Computed values

SbRuFe2O6 [R3]
functional: SevenNet-l3i5 (machine-learned potential)
frequency of the lowest Γ-point optical mode (negative values denote imaginary frequencies): 130.8 1/cm

trilithium arsenide [P6/mmm]
functional: LDA
frequency of the lowest Γ-point optical mode (negative values denote imaginary frequencies): 78.26 1/cm

TiAl2 [Fm-3m]
functional: PBEsol
frequency of the lowest Γ-point optical mode (negative values denote imaginary frequencies): 244.5 1/cm

Pt3Pd3GeSi2 [P-62m]
functional: PET-OMat-S (machine-learned potential)
frequency of the lowest Γ-point optical mode (negative values denote imaginary frequencies): 46.90 1/cm

HfTaC2 [P4/mmm]
functional: AM05
frequency of the lowest Γ-point optical mode (negative values denote imaginary frequencies): 163.1 1/cm

GeSi3 [R3m], +1.5% biaxial strain in the (0001) plane
functional: PET-MAD-S 1.6 (machine-learned potential)
frequency of the lowest Γ-point optical mode (negative values denote imaginary frequencies): 99.40 1/cm

willemite-II trisilicon tetranitride
functional: WC
frequency of the lowest Γ-point optical mode (negative values denote imaginary frequencies): 269.6 1/cm

trigonal antimony(III) iodide
functional: PBE+D3(BJ)
frequency of the lowest Γ-point optical mode (negative values denote imaginary frequencies): 36.06 1/cm
mean electronic dielectric constant ε_∞: 7.564
orientationally averaged refractive index in the long-wavelength limit: 2.750
birefringence Δn (n_e − n_o): -0.335
measured: electronic permittivity = 4.4 (along c), refractive index = 2.78 (at 589 nm, 298 K), size of the birefringence = 0.46 (single crystal, at 700 nm, 295 K, uniaxial negative)

InGa2As3 [P3m1], +1.6% biaxial strain in the (10-10) plane, other dimensions held
functional: PET-MAD-S 1.6+D3(BJ) (machine-learned potential)
frequency of the lowest Γ-point optical mode (negative values denote imaginary frequencies): 47.69 1/cm

La2NiScO6 [P4/mmm]
functional: MACE-MPA-0 (machine-learned potential)
frequency of the lowest Γ-point optical mode (negative values denote imaginary frequencies): -92.00 1/cm

In2AlAs3 [I-4m2]
functional: PBEsol
frequency of the lowest Γ-point optical mode (negative values denote imaginary frequencies): 44.15 1/cm

MoSSe, sheet
functional: PET-OMAD-S (machine-learned potential)
frequency of the lowest Γ-point optical mode (negative values denote imaginary frequencies): 201.5 1/cm

copper aluminum dioxide [P4mm]
functional: LDA
frequency of the lowest Γ-point optical mode (negative values denote imaginary frequencies): -340.3 1/cm

ScAlN2 [R-3m], +1% (11-20) biaxial strain
functional: vdW-DF-cx
frequency of the lowest Γ-point optical mode (negative values denote imaginary frequencies): 207.3 1/cm

Ru2Ni [P-62m]
functional: PET-OMat-S (machine-learned potential)
frequency of the lowest Γ-point optical mode (negative values denote imaginary frequencies): 164.1 1/cm

IrRuCo2 [P4/mmm]
functional: PET-OMat-S (machine-learned potential)
frequency of the lowest Γ-point optical mode (negative values denote imaginary frequencies): 133.7 1/cm

WZ aluminium arsenide
functional: CHGNet 0.3.0 (machine-learned potential)
frequency of the lowest Γ-point optical mode (negative values denote imaginary frequencies): 61.63 1/cm

strontiofluorite (strontium difluoride)
functional: r2SCAN+D3(BJ)-ATM
frequency of the lowest Γ-point optical mode (negative values denote imaginary frequencies): 226.0 1/cm
mean electronic dielectric constant ε_∞: 2.164
measured: electronic permittivity = 2.07 (fluorite, 80 K)

K2TaNbO6 [Pmm2]
functional: PBEsol
frequency of the lowest Γ-point optical mode (negative values denote imaginary frequencies): -125.9 1/cm
mean electronic dielectric constant ε_∞: 5.716
orientationally averaged refractive index in the long-wavelength limit: 2.391
measured: KTa0.5Nb0.5O3 (alloy): refractive index = 2.275 (film, at 488 nm)

Hf2ZrSnO8 [Pmm2]
functional: MACE-MPA-0 (machine-learned potential)
frequency of the lowest Γ-point optical mode (negative values denote imaginary frequencies): -84.30 1/cm

Ti3CN2 [P-3m1], +1% (0001) biaxial strain
functional: CHGNet 0.3.0 (machine-learned potential)
frequency of the lowest Γ-point optical mode (negative values denote imaginary frequencies): 104.0 1/cm

InGa4As2Sb3 [I-4m2]
functional: PET-OMAD-S+D3(BJ) (machine-learned potential)
frequency of the lowest Γ-point optical mode (negative values denote imaginary frequencies): 29.82 1/cm

O3-sodium chromium oxide [R-3m], -3% uniaxial deformation along [1-100]
functional: PBEsol
remark: not the ground state
frequency of the lowest Γ-point optical mode (negative values denote imaginary frequencies): 186.0 1/cm

MnCdC2O6 [R-3]
functional: PET-OMat-S (machine-learned potential)
frequency of the lowest Γ-point optical mode (negative values denote imaginary frequencies): 111.0 1/cm